Task: estimate the DFT-PBEsol result for monoclinic Co₇Cu (C2/m) ([001] axis strained uniaxially by -0.5%).
Answer: calculated band-gap energy 0.0 eV

Q: What does DFT-PBE give for antiperovskite Cr₃PtN (spin polarisation off)?
A: The calculated band-gap energy is 0.0 eV.

Q: What does GW (G0W0 from PBE) give for 2H-WSe₂ ((0001)-plane biaxial strain: +0.5%) (remark: doubtful)?
A: The calculated band-gap energy is 1.2 eV.
As measured, unstrained WSe2 (layer-type, P63/mmc) has a band gap of 1.2 eV.

Task: estimate the HSE06@PBE result for monoclinic Ge₃Si₃N₈ (Pm) ([001] axis strained uniaxially by +0.5%).
Answer: calculated band-gap energy 4.6 eV

Q: What does DFT-r2SCAN give for MgZn3O4 (Cc)?
A: The calculated band-gap energy is 1.8 eV.
In experiments on MgZn3O4 (alloy, P63mc), the band gap is 3.83 eV (film, optical absorption).

Task: estimate the WC result for tetragonal SnS₂ (I4̄2d) ((001)-plane biaxial strain: +1.2%).
Answer: calculated band-gap energy 1.8 eV
When SnS2 (P-3m1) is measured, the band gap is 2.28 eV (single crystal, p-type, halogen-free vapor transport, 5% excess sulfur).

Q: What does PBE+D3(BJ) give for KAgO (I4/mmm)?
A: The calculated band-gap energy is 1.5 eV.

Q: What does WC give for tetragonal TlAg₂AsO₄ (I4̄2m)?
A: The calculated band-gap energy is 1.5 eV.